DFT results

Within PBEsol, Rb2K2Na4SeS3 (I4mm, tetragonal) is found to have an average volume per atom of 27.1 Å3/atom.
Within PET-OMat-S (machine-learned potential), inverse perovskite Ti3InN (-2% biaxial strain in the (001) plane) (remark: without LO-TO splitting) is found to have a highest-frequency Γ mode without LO–TO splitting of 612 cm-1.
CsBiO2 (C2/c, monoclinic) was studied in MACE-MPA-0 (machine-learned potential), where its heat of formation equals -1.48 eV per atom.
WTaC2 (Pmm2, orthorhombic) was studied in HSE06 (remark: without LO-TO splitting), where its highest-frequency Γ mode without LO–TO splitting equals 658 cm-1.
Within HISS, LaSc2Ga3 (P4/mmm) (+1.6% biaxial strain in the (001) plane) is found to have a calculated energy band gap of 0.00 eV.
Experimentally, ScCu2Ga (Fm-3m) has a volume of 14.59 Å³/atom (diffraction). Within BEEF-vdW, Heusler ScCu2Ga is found to have an average volume per atom of 15.1 Å3/atom.
Within r²SCAN, SrAlPt2Sn (I-4m2) is found to have an ab-plane electron-phonon resistivity at 300 K of 11.84 uOhm cm, an e-ph resistivity at 300 K (I ∥ c) of 30.58 uOhm cm, an electron-phonon coupling constant λ of 0.422 and a conduction-electron mean free path at 300 K of 8.843 nm.
ScAl3AsS3 (Immm, orthorhombic) was studied in r²SCAN (remark: doubtful: the cell and its end members may not have kept one structure), where its Sc4AsS3–Al4AsS3 mixing energy (I4/mmm endmembers as reference) equals 91.80 meV/atom.
Within PBEsol, SrCuNiP2 (I-4m2) (remark: without LO-TO splitting) is found to have a highest-frequency Γ mode without LO–TO splitting of 318 cm-1.
Within PBEsol, Ag2CuIn (Pmmm, orthorhombic) is found to have a crystallographic density D_x of 9.960 g cm⁻³, a mean NN distance of 2.821 angstrom, an a-axis length of 3.916 angstrom, a unit cell dimension b of 4.063 angstrom, a c of 4.130 angstrom and an average In-site bond length (12 nearest neighbors) of 2.855 angstrom.
Within HSE06, Nb3ZnPt4 (I4/mmm) is found to have an isotropic aggregate V_P of 5.057 km s⁻¹, a speed of sound (shear waves, polycrystal) of 2.664 km s⁻¹ and a Debye characteristic temperature from elastic data of 354.2 K.
Within SevenNet-l3i5 (machine-learned potential), Cd2Hg2SeS2Te (Pm, monoclinic) (-1% uniaxial strain along [010]) (remark: without LO-TO splitting) is found to have a highest-frequency Γ mode without LO–TO splitting of 242 cm-1.